Simulation summary

crystal, space group, case, theory, remark, result, observed
cubic spinel cadmium indate, -, -, r2SCAN0, -, computed least direct gap 3.76 eV, -
Ag6Mo10O33, "P-1, #2", -, B3LYP, "it relaxed far from the starting structure; of the electrons alone, at long wavelengths", refractive index 1.95; birefringence 0.154, -
SrIn2O4 (strontium indate), "Pnma, #62", -, optB88-vdW, -, formation energy -2.2 eV per atom, -
lawrencite (ferrous chloride), -, -, rVV10, -, spin moment of Fe 3.47 μB, "ordered moment = 4.4 μB (hexagonal, for Fe, neutron diffraction)"
chalcopyrite zinc silicon phosphide, -, -, PBE0, -, volume 19 Å³ per atom, -
EuCdGeS4, Ama2, -, r2SCAN, -, formation energy -1.1 eV per atom, -
cyanospinel potassium tetracyanozincate, -, -, r2SCAN0, -, bulk modulus 19 GPa, -
TlHgCl3, "Pnma, #62", -, r2SCAN-L, -, lattice constant a 9.197 Å; lattice constant b 4.384 Å; lattice constant c 14.158 Å, "a = 9.16, b = 4.355, c = 14.04 Å (powder X-ray diffraction, on the paper's own axes)"
defect chalcopyrite mercury gallium selenide, -, at the r2SCAN+rVV10 geometry, HISS, -, computed band gap 2.2 eV, "band gap = 1.95 eV (single crystal, photoelectric measurements)"
triclinic CuWO4, P-1, -, revPBE, it relaxed far from the starting structure; in its own antiferromagnetic order, magnetic moment 0.0 μB per atom, -
B1 scandium nitride, -, -, vdW-DF3-opt2, -, computed band gap 0.0 eV, band gap = 0.9 eV
rock-salt niobium nitride, -, -, vdW-DF3-opt2, -, bulk modulus 323 GPa, "bulk modulus = 292 GPa (single crystal, from measured single-crystal elastic constants)"